compound; space group; system; functional; mean atomic volume [A^3/atom]; experiment
Ra2PbO4; Pnma; -; DFT-r2SCAN; 20.9; -
Li5AlS4; P21/m, No. 11; -; r2SCAN+rVV10; 16.4; -
EuCl2·2H2O; C2/m, No. 12; -; r2SCAN+rVV10; 16.0; -
CrN; P63mc; no spin; DFT-PBE; 8.2; CrN (Fm-3m): volume = 8.92 Å³/atom (diffraction)
AgHgF7; Imma, No. 74; -; DFT-PBE; 19.4; -
Na2RuOsO6; P21/c; -; DFT-r2SCAN; 10.7; -
ordered Hf0.5Ti0.5NCl; P2/c, No. 13; -; r2SCAN+rVV10; 17.9; -
ThHg2; P63/mmc, No. 194; -; DFT-r2SCAN; 25.9; volume = 25.12 Å³/atom (diffraction)
CdMnS2; Pna21, No. 33; -; DFT-r2SCAN; 23.3; -
Zr2O; Pnnm; -; DFT-r2SCAN; 15.9; -
RhRuS3; R32, No. 155; -; DFT-PBE; 16.5; -
SrCrCl4; I4/mcm, No. 140; -; r2SCAN+rVV10; 25.3; -